PET-OMat-S (machine-learned potential) gives orthorhombic ZrNbTa2Si4 (Pmmm) (at 9 GPa) an average volume per atom of 15.6 A^3/atom. PET-MAD-S 1.6 (machine-learned potential) predicts that cubic AlNb3 (Fm-3m) has a bulk modulus B of 141 GPa. When AlNb3 (Pm-3n) is measured, the bulk modulus is 177 GPa (powder). PBE0 gives tetragonal Cu2AlGaS4 (I-4) ((001) in-plane biaxial strain of -2%) a theoretical VBM–CBM gap of 3.19 eV. PET-OMAD-S+D3(BJ) (machine-learned potential) predicts that InTaCl8 (P2) has an average volume per atom of 25.2 A^3/atom. LDA predicts that cubic SrTl (Pm-3m) has an average volume per atom of 30.7 A^3/atom. When SrTl (Pm-3m) is measured, the volume is 32.58 Å³/atom (diffraction). PBE gives tetragonal Sc4InN5 (I4/mmm) (remark: without LO-TO splitting) a highest Γ-point phonon frequency of 617 cm^-1. PBEsol predicts that cubic rubidium hexabromostannate (remark: doubtful) has a direction-averaged optical dielectric constant of 3.645 and a directionally averaged long-wavelength refractive index of 1.909. MACE-MPA-0+D3(BJ) (machine-learned potential) gives tetragonal Cs2RbI3 (I4/mmm) (under uniaxial strain of -1.5% in the [001] direction) an average volume per atom of 52.6 A^3/atom. PBE+U gives orthorhombic Ba2Cr2O5 (Pbam) a formation energy of -2.59 eV/atom. PET-OMat-S (machine-learned potential) gives tetragonal GaAl2N3 (I-4m2) a bulk modulus B of 183 GPa. PBE+D3(BJ) gives rhombohedral PbHg2I6 (R3m) an electron band mass of 0.48 m0. PBEsol predicts that cubic tungsten dioxide (Pa-3) has an average volume per atom of 10.1 A^3/atom. Measurements on WO2 (P21/c) find a volume of 11.09 Å³/atom (diffraction).